Computed values

| Compound | Space group | Case | Method | Remark | Result | experimental value |
|---|---|---|---|---|---|---|
| BaPtGe₃(100) surface | I4mm | thickness t = 9.1 Å | r2SCAN | - | surface energy 0.77 J/m² | - |
| BaCrO4 | I41/amd | (110) surface, 11.1 Å film | SCAN+rVV10 | - | electron affinity 4.32 eV | - |
| Zr4SnC2Se | P-6m2 | neutral Zr vacancy (site 2 of 2), 32-atom cell, from the pure elements | rSCAN | doubtful: it includes the strain energy of another functional's geometry | formation energy 4.49 eV | - |
| TiIrZn₂(110) surface | F4̄3m | thickness t = 10.8 Å | optPBE-vdW | doubtful: the cell's symmetry or starting geometry may have kept it from a lower structure | density of states within about 0.2 eV of the Fermi level 0.766 states/eV per atom | - |
| LaSeCl(100) surface | Pnma | thickness t = 7.5 Å | LDA | - | ionization energy 5.84 eV | - |
| LaFeAl2O6 | R3 | - | HSE06 | not the ground state | formation energy -2.84 eV per atom | - |
| Li₂Al₂SeS₃ | C2 | - | r2SCAN | - | volume 20.5 Å³ per atom | - |
| Nb₂AlSb₃ | P4̄m2 | Sbᵢ⁰, periodic cell with 24 atoms | r2SCAN | - | density of states within about 0.4 eV of the Fermi level 0.355 states/eV per atom | - |
| C11b Cr2Al | I4/mmm | Ir substituting for Al, 1 in 9 | r2SCAN+rVV10 | doubtful: it includes the strain energy of another functional's geometry | substitution energy 0.34 eV | - |
| In₈P₃As₂Sb₃ | Cm | V_Sb⁰ (site 3 of 3), periodic cell with 48 atoms | PBEsol | - | mean outward shift of the defect site's first shell of neighbours -0.419 Å; largest shift of a host atom 0.669 Å | - |
| UPd2Si2 | Fmmm | - | PBEsol | - | density of states within about 0.4 eV of the Fermi level 1.490 states/eV per atom; largest spin moment on one atom 1.851 μB | UPd2Si2 (I4/mmm): ordered moment = 2.3 μB (for U) |
| TaRuCu₂(100) surface | I4/mmm | thickness t = 5.4 Å | HSE06 | doubtful: it includes the strain energy of another functional's geometry | surface energy 2.79 J/m² | - |
| CoNi₂Cu | P4/mmm | - | HSE06 | doubtful: the cells may be in different spin or electronic states, so their differences needn't come from the stated change | magnetic moment 0.85 μB per atom | - |
| delafossite ScAgO2 | R-3m | (11-20) surface, 8.0 Å film | r2SCAN+D3(BJ) | - | electron affinity 2.33 eV | - |
| CaSnP₂O₈ | C2/m | - | MACE-MPA-0 (machine-learned potential) | - | volume 13.3 Å³ per atom | - |
| Ag2Cu | C2/m | In substituting for Ag (site 3 of 3), 1 in 24 | r2SCAN+SOC | - | density of states within about 0.4 eV of the Fermi level 0.269 states/eV per atom | - |